MgO, film with its surfaces parallel to the (110) planes, about 8 Å thick, with Cd for the outermost Mg / PBE+D3(BJ) / EA: 4.3 eV
SrCaSbI [P4/mmm], (110) surface, 16.5 Å film / PBE+D4 / EA: 3.2 eV
InAl₂SbAs₂ [Imm2], (100) surface, 6.3 Å film / hybrid DFT (HSE06) / EA: 4.6 eV
ordered SnS₀.₅Se₀.₅ [Pmn2₁], (100) surface, 8.2 Å film / DFT (PBEsol) / EA: 4.2 eV
Si₃Ge₂Sn [Imm2], (010) surface, 4.0 Å film, hydrogen-capped / HSE06@PBE / EA: 2.9 eV
SrAl₂Si₂ [P-3m1], (11-20) surface, 12.5 Å film / WC / EA: 3.5 eV
rock-salt SnSe [Fm-3m], (110) surface, 8.4 Å film / DFT (PBE) / EA: 3.8 eV; vs experiment: SnSe (orthorhombic (GeS-type, Pnma)): electron affinity = 4.03 eV ((100) face, photoemission plus optical absorption)
CdSe₂O₅ [C2/c], (001) surface, 5.2 Å film / DFT (PBEsol) / EA: 3.3 eV
Al2AsSb [R3m], (11-20) surface, 6.3 Å film / HSE06@PBE / EA: 4.7 eV
α-Ga₂O₃, (0001) surface, 4.5 Å film / DFT (PBEsol) / EA: 3.7 eV; vs experiment: Ga2O3 (C2/m): electron affinity = 4 eV (approximate)
Mo2S3Se [P21/m], sheet, 3 layers / hybrid DFT (HSE06) (remark: doubtful) / EA: 3.9 eV
GaSBr [Pmmn], nanosheet, 1 layer / MS2 / EA: 4.8 eV
GeBiSbTe₄ [R3m], nanosheet, 1 layer / r²SCAN+rVV10 (remark: doubtful) / EA: 4.2 eV
ScInN2 [P3m1], (11-20) surface, 7.1 Å film / optB88-vdW / EA: 3.6 eV
ordered AlP₀.₅As₀.₅ [P3m1], (11-20) surface, 7.9 Å film / DFT (r2SCAN) / EA: 3.8 eV
ordered Cd₀.₇₅Zn₀.₂₅Se [P3m1], (11-20) surface, 4.2 Å film / HSE06@PBE / EA: 3.4 eV